DFT results

When Mg₅V₂O₁₀ [P2₁/m, No. 11] (no spin) is calculated with r2SCAN+U+rVV10, the bulk modulus is 102 GPa.

When CaYBiSe₄ [P2/m, No. 10] is calculated with r2SCAN+rVV10, the computed band gap is 1.29 eV.

When Sc₄GeTe₂ [I4̄2d, No. 122] is calculated with DFT-r2SCAN (remark: the magnetic order is undecided), the largest atomic moment is 0.19 μB, the magnetisation is 0.00 T, the size of the spin polarisation at Fermi level is 0.00 % and the lead of parallel spins over the best other order is -0.8 meV per magnetic atom.

We ran DFT-r2SCAN on Sr₂LaIrO₆ [R3̄, No. 148] and found that its formation energy is -2.50 eV per atom.

We ran DFT-r2SCAN on the B2 ZrZn (221) surface and found that its work function is 3.67 eV.

We ran DFT-r2SCAN on Gd₃Os [Pnma, No. 62] (remark: the magnetic order is undecided) and found that its largest atomic moment is 7.16 μB, its magnetisation is 0.00 T, its size of the spin polarisation at Fermi level is 0.00 % and its lead of parallel spins over the best other order is -9 meV per magnetic atom.

When the Mn₄Fe₂Ga₃ (109) surface [I4/mmm, No. 139] is calculated with DFT-r2SCAN, the surface energy is 1.51 J/m².

We ran the RPA on a reaction (on r2SCAN's orbitals) on wolframite-type ScNbO4 [P2/c] and found that its mean voltage with Li down to 0.05 V by the RPA is 1.12 V.

When the Ba₂CrO₅ (310) surface [C2/m, No. 12] (no spin) is calculated with DFT-r2SCAN, the surface energy is 0.37 J/m².

When the Ge₃Te₂S (101̄1) surface [P3̄m1, No. 164] is calculated with r2SCAN+rVV10 (remark: perhaps lowered by a distortion), the surface energy is 0.31 J/m².

We ran r2SCAN+U on Cu₃Co₃Te₂O₁₂ [R3̄, No. 148] and found that its density is 6.14 g/cm³ and its energy above competing phases is -6 meV/atom.

When Mg₅VO₆ [C2/m, No. 12] is calculated with r2SCAN+U, the bulk modulus is 170 GPa.

When Ba₂S₃ [I4₁md, No. 109] is calculated with DFT-r2SCAN, the computed least direct gap is 1.87 eV.

We ran DFT-r2SCAN on Pt₅SiSb [P4/mmm, No. 123] and found that its bulk modulus is 211 GPa.

When Cu5FeO8 [F-43m] is calculated with r2SCAN+U, the bulk modulus is 186 GPa.

We ran r2SCAN+U on layered Li₂MnO₃ and found that its shear modulus is 91 GPa and its Young's modulus is 221 GPa.

We ran r2SCAN+U on hexagonal SrNiO₃ [P6₃/mmc, No. 194] and found that its formation energy is -1.85 eV per atom.

We ran r2SCAN+DMFT on the frontier bands at 600 K on Ge₂Mo₂O₇ [C2/m, No. 12] and found that its instantaneous local moment along one axis by DMFT on the frontier bands is 2.99 μB.

We ran DFT-r2SCAN on SrZr(BO₃)₂ [R3̄, No. 148] and found that its shear modulus is 48 GPa and its Young's modulus is 127 GPa.

When AgTe₂ [Pa3̄, No. 205] is calculated with r2SCAN+rVV10, the bulk modulus is 50 GPa.

In experiments on CoC4H2O4·3H2O (P-1), the volume is 9.49 Å³/atom (167 K, diffraction). When CoC₄H₂O₄·3H₂O [P1̄, No. 2] is calculated with r2SCAN+rVV10, the volume is 9.0 Å³ per atom.

When Ni₂V₂O₇ [P2₁/c, No. 14] is calculated with r2SCAN+U, the shear modulus is 58 GPa and the Young's modulus is 150 GPa.

In the lab, SrMoO3 (Pm-3m) shows a formation enthalpy of -306 kcal/mol (298 K). We ran DFT-r2SCAN on orthorhombic SrMoO₃ and found that its formation energy is -2.64 eV per atom.

When Sr₃Ga₂O₆ [I4/mmm, No. 139] is calculated with r2SCAN, harmonic, the lowest optical phonon at Γ (negative if imaginary) by r2SCAN is 86 cm⁻¹, the highest phonon at Γ without the LO shift by r2SCAN is 651 cm⁻¹, the lowest phonon among the waves that double the cell (negative if imaginary) by r2SCAN is 52 cm⁻¹, the most imaginary phonon (negative, or 0 if there is none) by r2SCAN is 0 cm⁻¹, the top of the phonon spectrum by r2SCAN is 696 cm⁻¹ and the mean phonon frequency by r2SCAN is 290 cm⁻¹.